Simulation summary

CuAlGaO4 (Imma); SOGGA; net spin moment 0.1 μ_B/atom
Hf₂PbC MAX phase; r2SCAN (remark: without LO-TO splitting); top zone-centre optical mode 584 1/cm
orthorhombic V₂O₅ (No. 59), (100) in-plane biaxial strain of -1.5%; PET-OMAD-S (machine-learned potential); volume per atom 13 Å3/atom [measured: unstrained V2O5 (Pmmn): volume = 12.80 Å³/atom (292 K, diffraction)]
trigonal Ge₃S₂Se₄ (No. 164); HSE06+D3(BJ); computed band gap Eg 0.4 eV